We ran r²SCAN+SOC on Au2 Ba1 Ga2 Zr1 (Amm2) and found that its near-Fermi-level density of states (DOS, window half-width ≈ 0.4 eV) is 0.370 states/eV per atom.

We ran optB88-vdW on Au2 Cu1 Nb3 Zn6 (Cmmm) and found that its near-Fermi-level density of states (DOS, window half-width ≈ 0.4 eV) is 0.412 states/eV per atom and its formation energy referenced to the P4/mmm phases of NbCuZn$_2$ and NbAuZn$_2$ is -4.404 meV per atom.

When Cu7 Ti1 (Fm$\bar{3}$m) is calculated with SevenNet-l3i5 (machine-learned potential), the enthalpy of formation is 0.1 eV/atom.

We ran DFT-PBEsol on Au1 Br2 Rb3 (Immm) and found that its transverse sound velocity v$_t$ of the polycrystalline aggregate is 1.224 km/s and its θ$_D$ from the mean sound velocity is 118.5 K.

When aluminum nitride (-1.6% biaxial strain in the (11-20) plane) is calculated with DD-r²SCANH, the computed E$_{gap}$ is 6.7 eV. Measurements on unstrained AlN (2H, P63mc) find a band gap of 6.2 eV (300 K).

We ran evGW0@r²SCAN on K2 Pt1 S2 (Cmc2$_1$) (at 4 GPa) and found that its computed E$_{gap}$ is 3.0 eV.

When Tl2SnMg2Te4 (C2/m) is calculated with MS0, the computed E$_{gap}$ is 0.8 eV.

We ran DFT-PBEsol on CoPdNi4 (P3m1) and found that its transverse sound velocity v$_t$ of the polycrystalline aggregate is 3.192 km/s and its θ$_D$ from the mean sound velocity is 474.2 K.

When ZnSnSbP (Cc) is calculated with N12, the highest Γ-point phonon frequency of the simulation cell is 329.5 cm-1 and the formation energy referenced to the I$\bar{4}$2d phases of ZnSnP$_2$ and ZnSnSb$_2$ is 28.92 meV per atom.

We ran DFT-HSE06 on Cl2 H1 K1 (R$\bar{3}$m) and found that its computed E$_{gap}$ is 6.6 eV.

When Al4 Ga1 In1 N6 (P3m1) is calculated with PBEsol+D3(BJ), the computed minimum vertical band gap is 1.460 eV.

We ran DFT-r2SCAN on Cr1 Ni4 (I4/m) (on the lattice of MoNi4) and found that its nearest-neighbor distance averaged over all atoms is 2.494 Å and its mean distance between the chromium site and the 12 closest atoms is 2.513 Å.

When Ag1 Ga2 Pd1 Ti2 (P$\bar{6}$m2) (at 12 GPa) is calculated with PET-OMAD-S (machine-learned potential), the lowest zone-center optical phonon frequency (negative if imaginary) is 63.94 cm-1.

When B2 Ba1 Hf1 O6 (R$\bar{3}$) is calculated with PET-MAD-S 1.6 (machine-learned potential), the volume is 13 A^3/atom. Experimentally, B2 Ba1 Hf1 O6 (R3c) has a volume of 13.00 Å³/atom (295 K, diffraction).

We ran DFT-PBEsol on I5 In1 K2 (C2) and found that its θ$_D$ from the mean sound velocity is 75.07 K.

We ran HSE03 on Ba4Hg2BiAsSb2 (Pm) and found that its volume is 37 A^3/atom.